Simulation summary

r2SCAN meta-GGA gives hexagonal K$_{3}$Se$_{2}$S (space group P$\bar{6}$2m) an E$_{form}$ of -1.12 eV atom⁻¹.
r2SCAN meta-GGA predicts that rhombohedral Sc$_{2}$AsTe (space group R$\bar{3}$m) has an E$_{form}$ of -1.51 eV atom⁻¹.
r²SCAN+D4 predicts that alpha-germanium selenide (space group Pnma) has an E$_{form}$ of -0.22 eV atom⁻¹. Experimentally, GeSe (Pnma) has a formation enthalpy of -50.3 kJ/mol (298.15 K).
r²SCAN+rVV10 predicts that Sc6MoO12 (space group R-3) has an E$_{form}$ of -3.56 eV atom⁻¹.
r2SCAN meta-GGA predicts that Sr3Zn3Al2 (space group Cmcm) has an E$_{form}$ of -0.25 eV atom⁻¹.
r2SCAN meta-GGA gives lacunar spinel GaTi$_{4}$S$_{8}$ an E$_{form}$ of -1.46 eV atom⁻¹.
r2SCAN meta-GGA predicts that tetragonal CuAl$_{3}$As$_{2}$Se$_{2}$ (space group P$\bar{4}$m2) has an E$_{form}$ of -0.68 eV atom⁻¹.
r2SCAN meta-GGA gives Mg6Ag5Tl (space group P4/mmm) an E$_{form}$ of -0.18 eV atom⁻¹.
r2SCAN meta-GGA gives rhombohedral Ho$_{4}$SeS$_{2}$ (space group R$\bar{3}$m) an E$_{form}$ of -1.87 eV atom⁻¹.
r2SCAN meta-GGA predicts that Ag2S (space group P212121) has an E$_{form}$ of -0.10 eV atom⁻¹. When Ag2S (α) is measured, the formation enthalpy is -0.11 eV/atom (298 K).
r2SCAN meta-GGA predicts that tetragonal TaW$_{7}$ (space group P4/mmm) has an E$_{form}$ of -0.06 eV atom⁻¹.
r²SCAN+rVV10 gives hexagonal La$_{5}$Sn$_{3}$ (space group P6$_{3}$/mcm) an E$_{form}$ of -0.84 eV atom⁻¹.
r²SCANh gives orthorhombic ordered Mg$_{0.8}$Hg$_{0.2}$S (space group Cmc2$_{1}$) an E$_{form}$ of -1.39 eV atom⁻¹.
r²SCAN+rVV10 predicts that monoclinic La$_{2}$OSe$_{2}$ (space group P2$_{1}$/c) has an E$_{form}$ of -2.90 eV atom⁻¹.
r²SCAN+rVV10 predicts that BaCdO2 (space group Pnma) has an E$_{form}$ of -2.12 eV atom⁻¹.
r2SCAN meta-GGA predicts that Ti2Zn2Al (space group I4/mmm) has an E$_{form}$ of -0.32 eV atom⁻¹.
r²SCAN+rVV10 gives tetragonal Cu$_{2}$BeSnTe$_{4}$ (space group I$\bar{4}$2m) an E$_{form}$ of -0.22 eV atom⁻¹.
r²SCAN+rVV10 predicts that Pt3Te2 (space group Cmcm) has an E$_{form}$ of 0.01 eV atom⁻¹.
r²SCAN+U predicts that monoclinic sodium tantalate (NaTaO$_{3}$) (space group C2/m) has an E$_{form}$ of -2.93 eV atom⁻¹. As measured, NaTaO3 (orthorhombic perovskite, Pnma) has a formation enthalpy of -1378 kJ/mol (powder, 298 K, oxide melt solution calorimetry with thermochemical cycle).
r2SCAN meta-GGA gives stillwellite-type lead borophosphate an E$_{form}$ of -2.29 eV atom⁻¹.
r2SCAN meta-GGA predicts that tetragonal CrGeO$_{4}$ (space group I4$_{1}$md) has an E$_{form}$ of -1.98 eV atom⁻¹.
r²SCAN+rVV10 predicts that orthorhombic SZO (SrZrO$_{3}$) (space group Pnma) has an E$_{form}$ of -3.66 eV atom⁻¹. As measured, it has a formation enthalpy of -1767.3 kJ/mol, or -3.6634 eV/atom (298 K).
r2SCAN meta-GGA gives AgCd2BS4 (space group Pmn21) an E$_{form}$ of -0.57 eV atom⁻¹.
r2SCAN meta-GGA predicts that chalcopyrite LGSe has an E$_{form}$ of -1.06 eV atom⁻¹.